{"formula": "Sr2HfTiO6", "sg": "P4/mmm", "case": "-1.5% uniaxial strain along [100]", "xc": "DFT (PBEsol)", "electron effective mass m* [mₑ]": 0.60}
{"formula": "MoWGe₂Si₂", "sg": "Cm", "case": "ε_biax = +2.4% in the (010) plane", "xc": "DFT (PBEsol)", "volume [Å³ per atom]": 14.6}
{"formula": "CdPbSe₂", "sg": "R3m", "case": "4 GPa", "xc": "DFT (PBEsol)", "computed bandgap energy [eV]": 0.59}
{"formula": "Sc2InN3", "sg": "C2/m", "case": "C2/m order with 50% unlike pairs", "xc": "MACE-MPA-0 (machine-learned potential)", "E_rel (reference: C2/m ordering, 44% unlike pairs) [meV per atom]": 2.936}
{"formula": "TiMg₂GeO₆", "sg": "R3", "xc": "DFT (PBEsol)", "Debye temperature (elastic) [K]": 696.6}
{"formula": "ordered Ti₀.₅Zr₀.₅C", "sg": "P4/mmm", "xc": "DFT (r2SCAN)", "heat of formation [eV/atom]": -0.95}
{"formula": "tantalum pentoxide", "sg": "Pbam", "observed": "Ta2O5 (Pmmm): volume 12.73 Å³/atom (diffraction)", "xc": "SevenNet-0 (machine-learned potential)", "volume [Å³ per atom]": 18.6}
{"formula": "VBiK₄Cl₁₂", "sg": "R3̄m", "xc": "MACE-MPA-0 (machine-learned potential)", "heat of formation [eV/atom]": -1.56}
{"formula": "In₂Zn", "sg": "I4/mcm", "xc": "DFT (PBE)", "volume [Å³ per atom]": 23.0}
{"formula": "vanadium carbide", "sg": "P6̄m2", "case": "ε_biax = +2% in the (0001) plane", "xc": "DFT (PBEsol)", "DOS near EF (about ±0.2 eV) [states/eV per atom]": 0.849, "average Fermi velocity [10⁵ m/s]": 2.520, "electron spin polarization in an energy window around EF [%]": -6.47, "max. atomic spin moment ms [μ_B]": 0.523, "total energy per atom referenced to zero strain [meV per atom]": 11.45, "average in-plane stress (tensile positive) [GPa]": 10.22}
{"formula": "ScB₃N₄", "sg": "Imm2", "case": "3 GPa", "xc": "r²SCAN+rVV10", "DOS near EF (about ±0.2 eV) [states/eV per atom]": 0.181}
{"formula": "potassium magnesium fluoride fluoroperovskite", "xc": "DFT (PBE)", "electron effective mass m* [mₑ]": 0.52}
{"formula": "Ga3B3N5As", "sg": "Cm", "case": "+2.4% uniaxial strain along [100]", "xc": "DFT (PBEsol)", "electron effective mass m* [mₑ]": 0.39}
{"formula": "NiAs-type CuSn", "xc": "DFT (LDA)", "softest optical mode frequency at q = 0 (negative if unstable) [1/cm]": 125.2}
{"formula": "Pt₄MoNbSi₆", "sg": "Pm", "xc": "DFT (PBE)", "volume [Å³ per atom]": 15.2}
{"formula": "Si₅C₃", "sg": "Pm", "case": "uniaxially strained by +1% along [100]", "xc": "DFT (r2SCAN)", "DOS near EF (about ±0.2 eV) [states/eV per atom]": 0.124, "total energy per atom referenced to zero strain [meV per atom]": 1.267, "uniaxial normal stress (compression negative) [GPa]": 3.205}
{"formula": "Os2Se3Te", "sg": "P3m1", "xc": "PBE+D3(BJ)", "DOS near EF (about ±0.2 eV) [states/eV per atom]": 0.735}
{"formula": "gallium phosphide", "case": "4 GPa", "observed": "GaP (F-43m) at ambient pressure: band gap 2.24 eV (300 K)", "xc": "PBE+D3(BJ)", "computed bandgap energy [eV]": 1.55}
{"formula": "Al₈Co₂MgCa", "sg": "Cmmm", "case": "ε_biax = +1% in the (001) plane", "xc": "DFT (LDA)", "DOS near EF (about ±0.4 eV) [states/eV per atom]": 0.277, "total energy per atom referenced to zero strain [meV per atom]": 1.373, "average in-plane stress (tensile positive) [GPa]": 1.383}
{"formula": "AgSr₂O₆I", "sg": "Fm3̄m", "xc": "DFT (PBEsol)", "remark": "doubtful", "isotropic shear modulus μ (Hill approximation) [GPa]": 23.47, "Hill-averaged Young's modulus [GPa]": 65.78, "C11 [GPa]": 170.2, "C12 [GPa]": 82.14, "C44 [GPa]": 14.97, "Poisson's ratio (Voigt–Reuss–Hill average)": 0.402}
{"formula": "ordered W₀.₅Mo₀.₅Se₂", "sg": "P3̄m1", "xc": "rev-vdW-DF2", "volume [Å³ per atom]": 20.6}
{"formula": "MoFe₇", "sg": "Im3̄m", "case": "cell parameters taken from Fe₇Co", "xc": "DFT (LDA)", "DOS near EF (about ±0.2 eV) [states/eV per atom]": 0.833, "electron spin polarization in an energy window around EF [%]": 2.19, "max. atomic spin moment ms [μ_B]": 2.159}
{"formula": "AlGaCu₂O₄", "sg": "P2/m", "case": "cell parameters taken from Cu₂InAlO₄", "xc": "HSE03", "computed direct band gap [eV]": 2.332}
{"formula": "BiTa₃N₄O₄", "sg": "Cm", "xc": "LDA+U", "remark": "doubtful", "electron effective mass m* [mₑ]": 2.09}